With PBE+U, we obtain for Ni2Pb3O8 (C2) a formation energy per atom of -1.1 eV per atom. With HSEsol, we obtain for a 2D sheet of Mo1 S4 W1 (in-plane strain: -0.75%, biaxial) a computed direct band gap of 2.472 eV. Calculations on Fe7 Ni1 (No. 65) with MACE-MPA-0 (machine-learned potential) yield a Hill-averaged shear modulus GH of 84.86 GPa, a modulus of elasticity (Hill average) of 221.2 GPa, a Poisson's ratio (Voigt–Reuss–Hill average) of 0.303, a polycrystalline longitudinal elastic wave velocity vl of 6.168 km s⁻¹, a speed of sound (shear waves, polycrystal) of 3.278 km s⁻¹ and an elastic Debye temperature θD of 478.8 K. With PBE+U, we obtain for Be3 Cs1 F9 Mn1 (No. 188) a cell volume per atom of 15 Å^3/atom. With GGA-PBEsol, we obtain for As3 P1 Pb6 (No. 166) (+1% equibiaxial strain in (0001)) an εzz (z normal to the (0001) plane) of -1.293 %. With GGA-PBE, we obtain for Ge1 Sn3 (No. 115) a K0 of 40 GPa. With r2SCAN+rVV10, we obtain for Lu2 Pb1 Pd2 (No. 127) a cell volume per atom of 21 Å^3/atom. In experiments on it, the volume is 21.07 Å³/atom (diffraction). With LAK, we obtain for Au1 F6 K2 Mn1 (No. 225) (using the K2AgMnF6 cell parameters) a net magnetic moment μ of 0.4 μ_B/atom. With GGA-PBE, we obtain for Al2AsSb (R3m) (+3% uniaxial strain along [11-20], other dimensions held) a lowest zone-centre optic mode frequency (negative when imaginary) of 60.52 cm⁻¹. With MACE-MPA-0 (machine-learned potential), we obtain for As2 Ga3 P1 (No. 156) a cell volume per atom of 23 Å^3/atom. Calculations on SnSi2 (C2/m) with LDA yield a cell volume per atom of 23 Å^3/atom. With GGA-PBEsol, we obtain for Ge1 N4 Si1 Zn2 (No. 4) ((001)-plane biaxial strain: +3%, cell clamped out of plane) an average nearest-neighbor distance ⟨dNN⟩ of 1.870 Å, a shortest center-to-vertex distance in the Ge coordination polyhedron of 1.868 Å and a distance from germanium to the furthest atom in its first coordination sphere of 1.900 Å. With LAK, we obtain for MgPb4SSe4 (I4mm) a computed direct band gap of 1.288 eV. Calculations on Ge2 O1 Te1 Ti2 (No. 99) with GGA-PBEsol (remark: doubtful: it includes the strain energy of another functional's geometry) yield a formation energy per atom of -0.7 eV per atom. With GGA-PBE, we obtain for antiperovskite MgCCo3 a cell volume per atom of 11 Å^3/atom. With SevenNet-0 (machine-learned potential), we obtain for Cu2 Ge1 O6 Sn1 (No. 146) a cell volume per atom of 11 Å^3/atom. Calculations on Ga6 Nb1 Ta1 (No. 12) with r²SCAN (remark: doubtful: it includes the strain energy of another functional's geometry) yield a formation energy per atom of -0.3 eV per atom. With optB88-vdW, we obtain for Cd1 Mg2 O6 Zn3 (No. 156) (remark: doubtful: it includes the strain energy of another functional's geometry) a formation energy per atom of -2.1 eV per atom. With WC, we obtain for Hg2TeS (R-3m) a density of electronic states g(E) within roughly 0.2 eV on either side of the Fermi level of 0.483 states/eV per atom and an average band velocity magnitude at EF of 6.218 10⁵ m/s. Calculations on Ga4InN5 (R-3m) (+1% biaxial strain in the (0001) plane) with GGA-PBEsol yield a lattice parameter a of 3.075 Å, a cell length c of 37.29 Å, a density of 7.565 g/cm3, an average nearest-neighbor distance ⟨dNN⟩ of 2.151 Å, a shortest center-to-vertex distance in the N coordination polyhedron of 2.126 Å and a distance from nitrogen to the furthest atom in its first coordination sphere of 2.278 Å. With LDA, we obtain for NaCrO2 (C2/m) (-4.5% biaxial strain in the (001) plane, other dimensions held) a net magnetic moment μ of 0.0 μ_B/atom. Calculations on Cd6 S2 Se1 Te3 (No. 157) with SevenNet-0 (machine-learned potential) yield a K0 of 38 GPa. Calculations on Al2 Co1 (No. 123) with GGA-PBEsol yield a cell volume per atom of 15 Å^3/atom. Calculations on Bi2 Na1 O4 Rb1 (No. 5) with GGA-PBE yield a hole conductivity effective mass (directional harmonic mean) of 1.993 m0.